Calculated properties

Formula  Space group  Theory  Remark  Result  experiment
pseudowollastonite-type strontium metagermanate  C2/c, no. 15  r²SCAN  -  slope of Eg versus pressure 24.6 meV/GPa; calculated volumetric deformation potential of the energy gap -1.69 eV; calculated rate of change of the minimum vertical gap with the natural logarithm of volume -1.48 eV; inverse volume compressibility 68.5 GPa  SrGeO3 (Pm-3m): bulk modulus 194 GPa (powder X-ray diffraction in a diamond anvil cell)
TmCuAs2  P4/nmm  r²SCAN  -  interband ε2 averaged over 800–2500 nm 16  -
Cu3MnV4O14  P1, no. 1  r2SCAN+U  -  avg. spin mag. moment per Mn (own + induced) 5 μ_B  -
TiTa5  P21/m, no. 11  r²SCAN  -  mean atomic volume 17.9 Å^3/atom  -
Ca2LaRuO6  P-1, no. 2  r²SCAN  -  elastic stiffness C45 7.8 GPa; elastic stiffness C46 3.6 GPa; elastic stiffness C56 3.6 GPa  -
K2Zn2Si8O19  C2  r²SCAN  -  E_form -2.79 eV/atom  -
Sc14HfZr  Amm2, no. 38  r²SCAN  -  Sc-3d N(EF) per eV per Sc atom 0.71; Hf-5d N(EF) per eV per Hf atom 1.01; Zr-4d N(EF) per eV per Zr atom 0.91  -
V6CrGe  Amm2, no. 38  r²SCAN  -  average QTAIM atomic volume of V 12.0 Å^3; average QTAIM atomic volume of Cr 14.1 Å^3; average QTAIM atomic volume of Ge 17.9 Å^3  -
Sc2RhB6  Pbam, no. 55  r²SCAN  -  optical absorption per unit volume of a small spherical particle in water between 400 and 700 nm 13 μm²/μm³; optical absorption per unit volume of a small spherical particle in water between 700 and 1350 nm 6.8 μm²/μm³  -
La4Bi2O  I4/mmm, no. 139  r2SCAN+rVV10  metallic, and in good metals electrons carry most of the heat  B/G 2.20; speed of sound (longitudinal) 3.65 km/s; shear wave velocity 1.94 km/s; average sound velocity 2.17 km/s; Debye characteristic temperature 209 K; glass limit of κ_lat 0.44 W/(m K)  -
SrMgSb2  I4/mmm  r2SCAN+rVV10  -  wavelength at the reflectance minimum 600 nm; reflectivity at the bottom of the spectral dip 20 %  -
C12H15NOS  P-1  r2SCAN+rVV10  -  me* (3° from [1−11]) 1.4 m0; me* (26° from [111]) 3.3 m0; me* (12° from [1−1−1]) 14 m0  -